formula & space group & case & functional & remark & result & experimental value \\
\hline
orthorhombic LiSb₃O₈ & No. 65 & (1 0 0)-oriented surface & DD-RSH-CAM, with the vacuum from r2SCAN+rVV10 & - & E_vac − E_VBM (DD-RSH-CAM) 10.04 eV; E_vac − E_CBM (DD-RSH-CAM) 5.85 eV & - \\
tetragonal CdSO₄ (cadmium sulfate) & No. 121 & - & r²SCAN & - & mean atomic volume 11.9 Å³ per atom & CdSO4 (Pmn21): volume = 12.12 Å³/atom (diffraction) \\
crystal of MoSe₂ grown at anion share 0 and a temperature of 440 °C, with niobium doping of 10^16.77 per cm³ & - & - & r2SCAN & in holes, at the solubility limit & log₁₀ of the upper limit on doping in cm⁻³ 19.57 & - \\
marcasite-type ruthenium diphosphide & No. 58 & - & r²SCAN & - & shear modulus of elasticity 153 GPa; Young's modulus of elasticity 365 GPa & - \\
tetragonal Ga₂Ir₂Ba & No. 129 & - & GGA-PBE & - & calculated electronic band gap 0.00 eV & - \\
cubic Ir₆Zr₂B & No. 225 & - & r²SCAN & - & calculated electronic band gap 0.00 eV & - \\
Ca2Al6O11 & P42/mnm & - & r²SCAN & - & ΔEf -3.29 eV atom⁻¹ & - \\
Ge, doped with 10^20.48 cm⁻³ Ga, grown at 900 °C & - & - & HSE (25% exact exchange in Si, 33% in Ge) defect energies with mass action & - & common logarithm of the number of holes per cubic centimeter 20.48 & - \\